Calculations on Te-I (-1% equibiaxial strain in (0001)) with PET-MAD-S 1.6+D3(BJ) (machine-learned potential) (remark: without LO-TO splitting) yield a highest phonon wavenumber at q = 0 (without LO–TO splitting) of 135 cm^-1. Experiment gives unstrained Te (crystalline tellurium, P3121) a highest zone-centre phonon of 142 cm⁻¹ (Raman scattering). With PBEsol, we obtain for TiSiO4 (I-4, tetragonal) a computed VBM–CBM gap of 4.10 eV. With MACE-MPA-0 (machine-learned potential), we obtain for intermetallic NiAgCu2 (P4/mmm, tetragonal) a bulk modulus B_0 of 129 GPa. Calculations on S (P3_221, trigonal) with PET-MAD-S 1.6+D3(BJ) (machine-learned potential) yield a frequency of the lowest Γ-point optical mode (negative values denote imaginary frequencies) of 118.4 cm^-1. With PBEsol, we obtain for intermetallic RhCu (P-6m2, hexagonal) (-1% equibiaxial strain in (0001)) (remark: doubtful) a magnetic moment per atom of 0.00 μB/atom. Calculations on intermetallic Zr2V3W4Mo (Cmm2, orthorhombic) (uniaxial strain ε = +3% along [010]) with rev-vdW-DF2 yield a V/N of 16.2 Å³/atom. With r2SCAN, we obtain for MgZn3O4 (Cm) a ΔE_f of -1.94 eV/atom. With PBE, we obtain for PbHgS2 (lead mercury sulfide) (P3m1, trigonal) a computed VBM–CBM gap of 0.76 eV. Calculations on AlGaN2 (aluminum gallium nitride) (P3m1, trigonal) with PBE yield a crystallographic density D_x of 4.623 g/cm^3, an average nearest-neighbor distance ⟨d_NN⟩ of 1.922 Å, an a-axis length of 3.172 Å, a c-axis lattice parameter of 5.142 Å and an average nearest-neighbor distance at the 4-coordinate Al site of 1.917 Å. Calculations on HfTa2Ge6 (hafnium tantalum germanide) (C222, orthorhombic) with PBEsol yield an average DOS within approximately ±0.2 eV of the Fermi level of 0.245 states/eV per atom. With GFN1-xTB (tight binding), we obtain for ZrGeSi4N8 (Pm) (+3% uniaxial strain along [001], other dimensions held) a strain energy per atom of 5.420 meV atom⁻¹ and a uniaxial stress (+ tensile, − compressive) of 4.845 GPa. Calculations on Sr4HgCdGe2 (strontium mercury cadmium germanide) (R-3m, rhombohedral) (under 4 GPa) with PBEsol yield a computed VBM–CBM gap of 0.00 eV. Calculations on Sn2GeSi (R3m, rhombohedral) (uniaxial strain ε = -1% along [0001]) with PET-OMAD-S (machine-learned potential) yield a strain energy per atom of 0.581 meV atom⁻¹ and a uniaxial stress (+ tensile, − compressive) of -0.686 GPa. With LDA, we obtain for HfWN2 (hafnium tungsten nitride) (P-6m2, hexagonal) an average DOS within approximately ±0.2 eV of the Fermi level of 0.312 states/eV per atom and an average v_F of 2.842 10⁵ m/s. Calculations on intermetallic Fe3Au (Pm-3m, cubic) with PBEsol yield a magnetic moment per atom of 1.94 μB/atom. Calculations on fluorite-type PtAl2 (-1% equibiaxial strain in (001)) with PBEsol yield a frequency of the lowest Γ-point optical mode (negative values denote imaginary frequencies) of 242.0 cm^-1.